Compound & Space group & System & Theory & Remark & Result & measured \\
\hline
orthorhombic ordered Hf$_{0.25}$Zr$_{0.75}$O$_2$ & Pmm2 & bismuth substitutional on zirconium (site 1 of 2), 1 in 6 & HSE & - & computed largest spacing between adjacent energy levels near the Fermi level 3.655 eV; computed occupied-unoccupied gap 0.890 eV; total magnetic moment per cell 0.988 Bohr magnetons; largest on-site spin moment 0.153 Bohr magnetons & - \\
rock-salt indium nitride(110) slab & Fm$\bar{3}$m & 9.8 Å film & GGA-PBEsol & - & density of electronic states g(E) within roughly 0.2 eV on either side of the Fermi level 0.142 states/eV per atom & - \\
cubic CaTe$_2$ & Pa$\bar{3}$ & arsenic substitutional on tellurium, 1 in 16 & GGA-PBEsol & - & total magnetic moment per cell 0.999 Bohr magnetons; largest on-site spin moment 0.249 Bohr magnetons & - \\
corundum-type In2O3 & R-3c & (0001) surface, 4.8 Å film & GGA-PBE & - & E$_{vac}$ − E$_{VBM}$ 5.44 eV & In2O3 (Ia-3): ionisation energy 8.15 eV \\
Fe2PtNi9 & P-3m1 & (0001) surface, 18.6 Å film & GGA-PBE & - & work function φ 5.05 eV & - \\
tetragonal RuCuAl$_2$ & P4/mmm & tin substitutional on aluminum, 1 in 16 & r²SCAN & - & density of electronic states g(E) within roughly 0.4 eV on either side of the Fermi level 0.275 states/eV per atom & - \\
B1 scandium nitride(001) slab & - & 6.8 Å film & HSE06+D3(BJ) & - & E$_{vac}$ − E$_{VBM}$ 4.04 eV & - \\
orthorhombic CoNiGe$_2$ & Pmn2$_1$ & - & GGA-PBE & - & unit-cell edge length a 3.390 Å; b lattice parameter 5.333 Å; lattice constant c 5.957 Å; density 8.106 g/cc; mean NN distance 2.341 Å; min. internuclear distance 2.330 Å & - \\
trigonal ordered Sn$_{0.125}$Si$_{0.875}$ & P3m1 & neutral silicon vacancy (site 1 of 7), 32-atom cell, Sn-rich & SevenNet-0 (machine-learned potential) & - & E$_{form}$ 2.41 eV & - \\
rhombohedral ordered CdS$_{0.25}$Se$_{0.75}$ & R3m & - & GGA-PBEsol & - & unit-cell edge length a 4.260 Å; lattice constant c 41.77 Å & - \\
monoclinic Cd$_3$Br$_5$Cl & Cm & - & PBE+D3(BJ) & - & G$_H$ 9.10 GPa; Young's modulus (Voigt–Reuss–Hill average) 23.52 GPa; highest zone-center phonon frequency of the computed cell 191.7 cm⁻¹; energy relative to the composition-weighted average of CdCl$_2$ and CdBr$_2$ in their R$\bar{3}$m forms 1.514 meV per atom; Poisson's ratio (Voigt–Reuss–Hill average) 0.292 & - \\
cubic carbon(110) slab & Fd$\bar{3}$m & 8.8 Å film, hydrogen-capped & GGA-PBEsol & doubtful: it includes the strain energy of another functional's geometry & surface formation energy with respect to the bulk and H$_2$ molecules -0.804 J/m^2 & - \\
stannite copper cadmium tin sulfide & - & magnesium substitutional on copper, 25% Mg & GGA-PBEsol & - & computed largest spacing between adjacent energy levels near the Fermi level 0.503 eV; computed occupied-unoccupied gap 0.000 eV & undoped Cu2CdSnS4 (I-42m): band gap 1.37 eV \\
monoclinic InGaAlP$_3$(010) slab & Cm & 8.0 Å film & MS2 & - & EA 4.05 eV & - \\
rhombohedral Ba$_2$CuO$_2$Cl & R$\bar{3}$m & neutral chlorine vacancy, 24-atom cell, from the pure elements & PBE+D3 & doubtful: it includes the strain energy of another functional's geometry & E$_{form}$ 4.66 eV & - \\
monoclinic SnGeBi$_4$Se$_8$ & Cm & freestanding sheet, 2 layers & rev-vdW-DF2 & doubtful & work function φ 5.83 eV & - \\
cubic Ni$_2$ZnCu(110) slab & Fm$\bar{3}$m & 4.0 Å film & WC & doubtful: it includes the strain energy of another functional's geometry & surface formation energy 1.87 J/m^2 & - \\
orthorhombic ordered In$_{0.5}$Ga$_{0.5}$S(100) slab & Pmn2$_1$ & 7.5 Å film & GGA-PBEsol & - & surface formation energy 0.53 J/m^2 & - \\
monoclinic ordered Mg$_{0.5}$Zn$_{0.5}$O & Cm & neutral magnesium vacancy (site 1 of 3), 24-atom cell, from the pure elements & DFT-LDA & - & E$_{form}$ 8.89 eV & - \\
zinc-blende cadmium telluride(110) slab & - & 11.7 Å film & PBE+D3(BJ) & - & EA 4.01 eV & CdTe (F-43m): electron affinity 4.2 eV \\
cubic magnesium fluoride(001) slab & Pa$\bar{3}$ & 9.9 Å film & HSE06@PBE & - & computed lowest direct bandgap 7.927 eV & bulk MgF2 (P42/mnm): optical gap 11.8 eV (single crystal) \\
orthorhombic KO$_3$Cl(100) slab & Pnma & 6.9 Å film & HSE06@PBE & - & computed E$_g$ 6.93 eV & bulk KO3Cl (P21/m): band gap 8.0 eV (reflection and photoemission yield spectra) \\
tetragonal Ba$_3$SrSn$_4$O$_{12}$ & P$\bar{4}$2m & - & GGA-PBE & - & volume per atom 14.4 Å^3/atom & - \\
cubic AgPb(110) slab & Pm$\bar{3}$m & 12.9 Å film & r²SCAN & - & density of electronic states g(E) within roughly 0.2 eV on either side of the Fermi level 0.372 states/eV per atom & - \\
monoclinic Ta$_4$NbWCN$_5$ & Pm & - & r²SCAN & doubtful: it includes the strain energy of another functional's geometry & formation energy from the elements -1.11 eV/atom & - \\
orthorhombic ordered Si$_{0.5}$Ge$_{0.5}$ & Imm2 & neutral germanium vacancy, under -1% of biaxial strain in the (001) plane ({100} on the underlying tetragonal axes), 32-atom cell, Si-rich & PET-MAD-S 1.6 (machine-learned potential) & - & E$_{form}$ 3.56 eV & - \\
orthorhombic AlGa$_2$As$_3$(010) slab & Cmc2$_1$ & 10.4 Å film & r²SCAN & - & mean NN distance 2.416 Å; slab thickness d between the centres of the outermost atoms 8.580 Å; min. internuclear distance 2.349 Å & - \\
monoclinic zirconia(001) slab & - & 7.8 Å film & DFT-LDA & - & E$_{vac}$ − E$_{VBM}$ 7.53 eV & - \\
rock-salt cesium iodide & - & - & GGA-PBEsol & - & formation energy from the elements -1.70 eV/atom & CsI (Pm-3m): formation enthalpy -83.9 kcal/mol (298 K) \\
fcc nickel(111) slab & - & 4.1 Å film & WC & - & net magnetization 0.70 μB per atom & - \\
orthorhombic Cd$_2$HgSTe$_2$(010) slab & Imm2 & 6.7 Å film & DFT-LDA & - & E$_{vac}$ − E$_{VBM}$ 5.25 eV & - \\
WMoS2Se2 & P-6m2 & Bi substituting for Mo, 1 in 4 & MACE-MPA-0+D3(BJ) (machine-learned potential) & - & substitutional energy 5.30 eV & - \\